Simulation summary

ordered IrNiGe0.5Si0.5 in No. 99 was studied in PBEsol, where its formation energy equals -0.4 eV per atom.
Mg3SSe2 in No. 71 was studied in PET-MAD-S 1.6 (machine-learned potential), where its mean lattice thermal conductivity at 300 K equals 5.490 W/(m K) and its mean lattice thermal conductivity at 300 K with a single isotope of each element equals 5.591 W/(m K).
Within PET-MAD-S 1.6 (machine-learned potential), Ga2ScLa in No. 123 (-1% [001] uniaxial strain) is found to have a volume of 22 Å³ per atom.
As measured, unstrained MnAlGe (P4/nmm) has an ordered moment of 1.4 μB (powder, for Mn, neutron diffraction). Within r2SCAN+rVV10, Cu2Sb-type MnAlGe in P4/nmm (-1% biaxial strain in the (110) plane) is found to have a density of states within about 0.2 eV of the Fermi level of 0.314 states/eV per atom, a spin polarisation near the Fermi level of 44.88 %, a largest spin moment on one atom of 2.530 μB, an energy relative to the unstrained cell of 2.918 meV/atom and a mean in-plane stress, positive in tension of -3.193 GPa.
Within HSE06, RhMnCaP2 in No. 119 is found to have a bulk modulus of 109 GPa.
ordered GeS0.5Se1.5 in No. 8 (-3.6% biaxial strain in (001), no Poisson relaxation) was studied in r2SCAN+D3(BJ) (remark: doubtful), where its energy relative to the unstrained cell equals 16.37 meV/atom.
Ir3Fe in No. 123 (+2.25% biaxial strain in (001), no Poisson relaxation) was studied in BEEF-vdW, where its density of states within about 0.4 eV of the Fermi level equals 1.153 states/eV per atom, its largest spin moment on one atom equals 2.867 μB, its energy relative to the unstrained cell equals 25.03 meV/atom and its mean in-plane stress, positive in tension equals 12.03 GPa.
Within r2SCAN, Al4Rh3Ru in No. 47 is found to have a resistivity at 300 K of 3 μΩ cm.
TlSrB2O6 in No. 148 was studied in MACE-MPA-0 (machine-learned potential), where its formation energy equals -2.1 eV per atom.
Within WC, AuNiRhTa in No. 119 is found to have a formation energy of -0.3 eV per atom.
AgRuBa2C in No. 123 was studied in rSCAN, where its calculated band gap equals 0.0 eV.
In6Cu2YLa in No. 38 was studied in r2SCAN+SOC, where its volume equals 23 Å³ per atom.
Within PBEsol, Sn2SeS3 in R-3m is found to have a lowest optical phonon at the zone centre (negative if imaginary) of 52.80 cm⁻¹.
Within PET-OMat-S (machine-learned potential), CuCrTe4 in No. 10 (keeping the CrAuTe4 lattice) (remark: without LO-TO splitting) is found to have a highest zone-center phonon frequency of 211 cm⁻¹.
Pd3Rh in No. 139 was studied in vdW-DF2, where its density of states within about 0.2 eV of the Fermi level equals 1.589 states/eV per atom, its mean Fermi velocity equals 2.736 10⁵ m/s, its spin polarisation near the Fermi level equals -15.67 % and its largest spin moment on one atom equals 1.157 μB.
AlIn4CuTe8 in No. 111 was studied in HISS+SOC, where its calculated smallest direct gap equals 1.288 eV and its hole mass (harmonic mean over directions) equals 0.244 m_e.
Within HSE06, In4AgNi in No. 123 is found to have a density of states within about 0.2 eV of the Fermi level of 0.291 states/eV per atom.
Within r2SCAN, MoTi3Si2 in No. 42 (+2% [010] uniaxial strain) is found to have a density of states within about 0.2 eV of the Fermi level of 0.749 states/eV per atom, an energy relative to the unstrained cell of 5.498 meV/atom and a uniaxial stress, positive in tension of 5.608 GPa.
AuPdHf2 in No. 225 was studied in r2SCAN (remark: doubtful), where its volume equals 19 Å³ per atom.
Within r2SCAN, GaInBAs3 in No. 44 is found to have a calculated smallest direct gap of 0.292 eV.
Within MN12-SX, PtNa2Se2 in No. 36 (-1.2% [010] uniaxial strain) is found to have a calculated band gap of 1.9 eV.
CuPdSb2 in No. 164 was studied in r2SCAN+SOC (remark: doubtful), where its mean Fermi velocity equals 7.106 10⁵ m/s.
Cr3VS6 in No. 148 was studied in PBEsol+DMFT (remark: not the ground state), where its largest lasting moment of a d shell in the paramagnet equals 3.064 μB and its largest instantaneous moment of a d shell equals 3.284 μB.
Within rVV10, GaSBr in C2/m is found to have a lowest optical phonon at the zone centre (negative if imaginary) of 41.44 cm⁻¹.
Within HSE06, Al2Ru2La in No. 139 (remark: doubtful: the cell is unstable against strain in DFT) is found to have a shear modulus (Hill average) of 37.80 GPa, a Young's modulus (Hill average) of 100.9 GPa, an elastic constant C11 of 183.0 GPa, an elastic constant C12 of 123.5 GPa, an elastic constant C13 of 40.11 GPa and an elastic constant C33 of 163.6 GPa.
Ca2In2Se5 in P-3m1 was studied in HSE06+D3, where its calculated smallest direct gap equals 1.034 eV.
Within rVV10, ordered GeS0.5Te0.5Se in No. 8 (remark: doubtful: the gap is so narrow that the bands may be inverted) is found to have a mean electron effective mass of 0.41 electron masses.
AlAgTe2 in No. 122 was studied in r2SCAN, where its lowest optical phonon at the zone centre (negative if imaginary) equals 31.85 cm⁻¹, its mean lattice thermal conductivity at 300 K equals 1.810 W/(m K), its lattice thermal conductivity across the c axis at 300 K equals 1.863 W/(m K), its lattice thermal conductivity along the c axis at 300 K equals 1.703 W/(m K) and its mean lattice thermal conductivity at 300 K with a single isotope of each element equals 1.817 W/(m K).
SnMgO2 in No. 107 was studied in PET-OMat-S+D3(BJ) (machine-learned potential), where its volume equals 17 Å³ per atom.
InGaN2 in P3m1 (-2% uniaxial strain along [0001]) was studied in PET-OMAD-S (machine-learned potential), where its volume equals 13 Å³ per atom.
Within r2SCAN, SbSO in No. 139 is found to have a volume of 17 Å³ per atom.
ordered TiSiTe0.5Se0.5 in No. 99 was studied in r2SCAN (remark: doubtful: it relaxed to a cell whose proportions differ from the given one's by over 8%), where its density of states within about 0.2 eV of the Fermi level equals 0.265 states/eV per atom, its shear modulus (Hill average) equals 41.77 GPa, its Young's modulus (Hill average) equals 98.08 GPa, its elastic constant C11 equals 217.1 GPa, its elastic constant C12 equals 53.65 GPa and its elastic constant C13 equals 23.10 GPa.